Crystal & Space group & experiment & Functional & Remark & Result \\
\hline
beta-Ga$_{2}$Se$_{3}$ & - & volume 24.56 Å³/atom (diffraction) & DFT-HSE06 & - & atomic volume 25.5 Å^3/atom \\
MoAlSi(11$\bar{2}$1) surface & P3$_{2}$12, no. 153 & - & DFT-r2SCAN & - & electron work function 4.52 eV \\
Sr$_{2}$N & R$\bar{3}$m, no. 166 & - & DFT-r2SCAN & - & atomic volume 29.8 Å^3/atom \\
defect chalcopyrite HgGa$_{2}$S$_{4}$ & - & - & DFT-r2SCAN & - & total magnetic moment per atom 0.00 Bohr magnetons per atom \\
murdochite-type Mg$_{6}$MnO$_{8}$ & - & - & Boltzmann equation in the hybrid HSE06 & without scattering by spins & κ$_{L}$ anisotropy (max/min) at room temperature from the HSE06 phonon BTE 1.00; lattice thermal conductivity along the least conductive direction at room temperature (BTE, HSE06) 15.51 W/(m K); HSE06 lattice thermal conductivity κ$_{lat}$ at room temperature, averaged over x, y and z 15.51 W/(m K) \\
V3Fe & Pm-3n & - & DFT-r2SCAN & - & redness minus yellowness (a* − b*) -3.8 \\
Cu(IO$_{3}$)$_{2}$ & P2$_{1}$, no. 4 & density 5.275 g/cm³ (α, monoclinic) & r2SCAN+U+rVV10 & - & density 5.43 g cm⁻³; decomposition energy (negative if stable) -57 meV atom⁻¹ \\
Zr$_{2}$Co$_{2}$Ga & Immm, no. 71 & - & DFT-r2SCAN & - & atomic volume 16.0 Å^3/atom \\
LuGaO$_{3}$ & P6$_{3}$cm, no. 185 & - & DD-RSH-CAM with spin-orbit coupling & - & calculated lowest direct band-to-band transition energy minus band gap in DD-RSH-CAM 0.06 eV \\
Al$_{2}$CO & R$\bar{3}$m, no. 166 & - & DFT-r2SCAN & - & lattice thermal conductivity along the most conductive direction at room temperature (BTE, r2SCAN) 18.24 W/(m K) \\
Ti$_{2}$ZnGe$_{3}$ & Amm2, no. 38 & - & DFT-r2SCAN & - & bulk modulus B 119 GPa \\
D0a MoNi$_{3}$ & - & - & DFT-r2SCAN & - & r2SCAN square-wire resistivity ρ (w = 8 nm, T = 300 K, any SOC correction included) 13.4 μΩ-cm; electron transport relaxation time τ$_{tr}$ at room temperature (Drude model, r2SCAN, incl. any SOC correction) 14.7 fs; electrical resistivity due to phonon scattering at 77 K in the Ziman approximation, using r2SCAN with any correction for spin-orbit interaction 2.45 μΩ-cm; Drude plasma frequency from r2SCAN, SOC-corrected where applicable 3.93 eV; temperature coefficient of resistivity (TCR) due to electron-phonon scattering at room temperature 0.380 % per K; resistivity anisotropy ρ$_{max}$/ρ$_{min}$ (r2SCAN, with any spin-orbit correction) 6.20 \\
Cu$_{3}$ZnV$_{4}$O$_{14}$ & P1, no. 1 & - & DFT-HSE06 & - & κ-weighted median phonon MFP (HSE06, BTE, 300 K) 9.7 nm; four-phonon scattering rate normalized to the total rate for heat-carrying phonons at room temperature (BTE at the HSE06 level) 28.6 % \\
CuIn$_{5}$Se$_{4}$S$_{4}$ & P$\bar{4}$2m, no. 111 & - & DFT-HSE06 & - & atomic volume 26.6 Å^3/atom \\
Gd$_{3}$FeO$_{6}$ & Cmc2$_{1}$, no. 36 & - & r2SCAN, for one domain at 0 K & - & absolute value of the piezoelectric charge constant d$_{33}$ along the c axis 1.3 pC/N \\
NaErTi$_{2}$O$_{6}$(110) surface & Pmn2$_{1}$, no. 31 & - & r2SCAN+rVV10 & - & E$_{surf}$ 1.57 J m⁻² \\